Computed values

crystal	space group	case	method	theoretical energy gap [eV]	experimental value
TaRuSi	Cmcm	-	r2SCAN	0.00	TaRuSi (Ima2): band gap = 0 eV (a metal, no gap)
Pb3CdS4	R-3m	-	r2SCAN	0.94	-
Mg2Cd2HgTe5	Imm2	+1.6% biaxial strain in the (100) plane, other dimensions held	r²SCAN+SOC	1.09	-
gallium orthoniobate	I-4	-1% uniaxial strain along [110]	DD-RSH-CAM	9.43	-